RuPtGeSi (space group P21, monoclinic) by PET-OMat-S (machine-learned potential) (remark: without LO-TO splitting) -> top zone-centre optical mode 422 cm^-1
In4As3Sb (space group Cm, monoclinic), under biaxial strain of +2% in the (001) plane by DFT (PBEsol) -> maximum first-shell As–neighbour separation r_max 2.707 Å, lattice strain Δd/d0 of the (001) planes -1.861 %
rutile (TiO2), under biaxial strain of +2.4% in the (001) plane by DFT (PBEsol) -> lowest q = 0 optical phonon frequency ν_opt (minus sign if imaginary) -83.35 cm^-1, mean high-frequency relative permittivity 7.812, long-wavelength index of refraction (isotropic average) 2.795; vs experimental value: unstrained TiO2 (P42/mnm): electronic permittivity 6.34 (average over crystal directions); unstrained TiO2 (rutile, P42/mnm): refractive index 2.9 (larger of the two principal indices)
HfZrNb2O8 (hafnium zirconium niobium oxide) (space group Pmm2, orthorhombic) by DFT (PBEsol) -> atomic volume 10.6 Å^3/atom
CaSb2TiS6 (space group R3, rhombohedral) by DFT (PBEsol) -> effective mass of electrons 1.46 m_0
CuSe3 (space group P4/mmm) by r2SCAN+D3(BJ) (remark: doubtful) -> density of states within about 0.2 eV of the Fermi energy 0.341 states/eV per atom, average Fermi velocity 12.40 10⁵ m/s
HfTaNb2N4 (space group P3m1) by DFT (PBEsol) -> atomic volume 10.9 Å^3/atom
ScBa2NbO6 (scandium barium niobium oxide) (space group P4/mmm, tetragonal) by DFT (r2SCAN) -> atomic volume 14.0 Å^3/atom